Simulation summary

With r2SCAN+rVV10 with HSE06 band edges, we obtain for Pmc21 ScAlN2(110) [wurtzite (10-10)] on R-3m SrZrN2(10-14), fit 2 a valence offset (film less substrate) of -0.951 eV and a conduction offset (film less substrate) of 2.11 eV.
Calculations on MgI2 on GeSe with r2SCAN+rVV10 yield a binding energy of 13.2 meV/Å², a spacing of 3.59 Å and an interface dipole of -0.156 eV.
With r2SCAN+rVV10, we obtain for cubic ZnS(110) on a rhombohedral Ga2O3(01-12) substrate a work of separation of 0.544 J/m², a shortest distance across of 2.00 Å and an interface dipole of 0.606 eV.
With r2SCAN+rVV10, we obtain for W(110) (Im-3m) on a tetragonal Ba4Sb2O(001) substrate, fit 2 (remark: this method failed a lab check: work of separation) a work of separation of 1.33 J/m².
Calculations on rhombohedral SmSI(0001) grown on cubic BAs(111)B with r2SCAN+rVV10 with HSE06 band edges (remark: 4f levels left out) yield a valence offset (film less substrate) of -1.10 eV and a conduction offset (film less substrate) of 0.317 eV.
With r2SCAN+rVV10, we obtain for InSe(0001) (P-6m2) on a tetragonal ZrO2(101) substrate a work of separation of 0.288 J/m², a shortest distance across of 3.13 Å and an interface dipole of 0.00722 eV.
Calculations on orthorhombic Si2N2O(110) grown on rhombohedral IrF3(01-12) with r2SCAN+rVV10 with HSE06 band edges yield a valence offset (film less substrate) of -0.837 eV and a conduction offset (film less substrate) of 2.58 eV.
With r2SCAN+rVV10, we obtain for cubic Al(111) on an orthorhombic BiNbO4(010) substrate (remark: this method failed a lab check: work of separation) a work of separation of 0.789 J/m².
With r2SCAN, we obtain for ScFe6Ga6 (Immm) a volume of 13.8 Å³ per atom. Experiment gives it a volume of 13.99 Å³/atom (diffraction).
Calculations on orthorhombic CaAg(010) on a cubic Mg2Ge(111) substrate with r2SCAN+rVV10 yield a shortest distance across of 2.85 Å and an interface dipole of 0.138 eV.
With r2SCAN+rVV10 with HSE06 band edges, we obtain for WS2 on ZrS3 an electron barrier from the lower sheet into the upper of 0.775 eV.
With r2SCAN+rVV10 with HSE06 band edges, we obtain for cubic ZrRu(100) on cubic CaS(100) (remark: this method failed a lab check: a barrier's change between two metals on one substrate) an electron barrier of 0.752 eV and a hole barrier of 2.64 eV.